Calculated properties

zinc-blende CuCl [F-43m] | PBE+D3 | static k value 8; vs experiment: static permittivity = 7.5 (cubic, point group -43m, 298 K)
zinc-blende aluminum phosphide, at the r2SCAN geometry | r²SCAN with independent particles and HSE06's gap | high-frequency relative permittivity 7.36; vs experiment: electronic permittivity = 7.4 (cubic)
Ba₄Cu₃Ge₂₀ [Pm3̄n] | vdW-DF3-opt2 | unit cell dimension a 10.709 angstrom; vs experiment: a = 10.676 Å (diffraction)
LiCa₃OsO₆ [R3̄c] | optB88-vdW | unit cell dimension a 9.268 angstrom | c 10.762 angstrom; vs experiment: a = 9.274, c = 10.78 Å (290 K, diffraction)
marcasite-type osmium diphosphide [Pnnm] | MS2 | formation enthalpy -0.5 eV/atom; vs experiment: formation enthalpy = -33 kcal/mol (298 K)
rhombohedral bismuth telluride | revTPSS | formation enthalpy -0.2 eV/atom; vs experiment: formation enthalpy = -79.21 kJ/mol (powder, 298 K, EMF of concentration cells)
kagome Fe3Sn2 [R-3m] | r²SCANh | formation enthalpy 0.1 eV/atom
silver orthovanadate [C2/c] | r²SCAN+D3 | formation enthalpy -1.2 eV/atom
monoclinic neodymium phosphate | r²SCANh | static k value 10; vs experiment: static permittivity = 10.3 (ceramic, microwave frequency)
CeN [Fm-3m] | r²SCAN0 | cell volume per atom 18 Å^3/atom; vs experiment: volume = 15.73 Å³/atom (diffraction)
rock-salt sodium bromide, after r2SCAN+rVV10 structural relaxation | AFQMC, under hydrostatic pressure (remark: in a supercell of 8 atoms, carried to the infinite crystal by the RPA) | incompressibility 22 GPa; vs experiment: bulk modulus = 20.31 GPa (NaCl structure, Murnaghan fit to 45 kbar, piston displacement compression)
praseodymium hexaboride [Pm3̄m] | revPBE | formation enthalpy -0.5 eV/atom
Cs2ZnGe3Te8 [P212121] | revPBE+D3 | unit cell dimension a 8.094 angstrom | lattice constant b 12.826 angstrom | c 18.657 angstrom; vs experiment: a = 8.134, b = 13.114, c = 18.826 Å (293 K, diffraction, on the paper's own axes)
In4Te3 [Pnnm] | r²SCAN, corrected for spin-orbit coupling | formation enthalpy -0.4 eV/atom; vs experiment: formation enthalpy = -235.5 kJ/mol (powder, 298.15 K, bomb calorimetry of the reaction with Te to InTe)
rhombohedral LaAlO3 [R-3c] | HSE06 hybrid DFT | elastic stiffness c33 399 GPa | elastic stiffness c44 123 GPa | elastic stiffness c66 103 GPa; vs experiment: C33 = 411 GPa (Brillouin scattering and ultrasound), C44 = 121 GPa (Brillouin scattering and ultrasound), C66 = 93 GPa (Brillouin scattering and ultrasound)
skutterudite LaRu₄Sb₁₂ | RPBE | incompressibility 88 GPa; vs experiment: bulk modulus = 98 GPa
vuorelainenite (MnV₂O₄) | r²SCAN+rVV10 | cohesive energy E_coh 6.05 eV/atom
B1 lithium fluoride | B3LYP (remark: without LO-TO splitting) | top zone-centre optical mode 270 cm⁻¹; vs experiment: highest zone-centre phonon = 305.2 cm⁻¹
langbeinite thallium cadmium sulfate | r²SCANh | formation enthalpy -1.5 eV/atom
RuSe2 [Pa-3] | revPBE | cell volume per atom 18 Å^3/atom; vs experiment: volume = 17.42 Å³/atom (diffraction)
cuprostibite (dicopper antimonide) | r2SCAN meta-GGA | formation enthalpy 0.0 eV/atom; vs experiment: formation enthalpy = -11.7 kJ/mol (298 K)
L12 LaPd3 [Pm-3m] | rev-vdW-DF2 | formation enthalpy -0.8 eV/atom
BaSnS₂ [P2₁/c] | BEEF-vdW | formation enthalpy -1.4 eV/atom
Heusler Ni2TiGa [Fm-3m] | rev-vdW-DF2 | magnetic moment per atom 0.0 μB per atom
α-aluminum oxyhydroxide | MS2 | calculated smallest direct band-gap energy E_g,dir 6.05 eV
Hg3Se2Br2 [C2/m] | BLYP (remark: it relaxed far from the starting structure) | cell volume per atom 36 Å^3/atom; vs experiment: volume = 28.79 Å³/atom (diffraction)
rhombohedral bismuth triiodide, after r2SCAN+rVV10 structural relaxation | QSGW | calculated smallest direct band-gap energy E_g,dir 3.93 eV; vs experiment: smallest direct gap = 1.96 eV (single crystal, spectroscopic ellipsometry)
Cs₂SnP₂Se₆ [P2₁/c] | SCAN | unit cell dimension a 10.198 angstrom | lattice constant b 12.998 angstrom | c 11.355 angstrom | lattice angle β 94.44 degrees
FeB-type hafnium monosilicide [Pnma] | r²SCANh | unit cell dimension a 6.868 angstrom | lattice constant b 3.768 angstrom | c 5.220 angstrom; vs experiment: a = 6.889, b = 3.772, c = 5.223 Å (diffraction, on the paper's own axes)
NaSb [P2₁/c] | optB88-vdW | cell volume per atom 30 Å^3/atom; vs experiment: volume = 29.80 Å³/atom (diffraction)
gadolinium manganite [Pnma] | B3LYP | calculated smallest direct band-gap energy E_g,dir 2.57 eV
chalcopyrite copper aluminum disulfide [I4̄2d] | vdW-DF2 | incompressibility 66 GPa; vs experiment: bulk modulus = 94 GPa (chalcopyrite)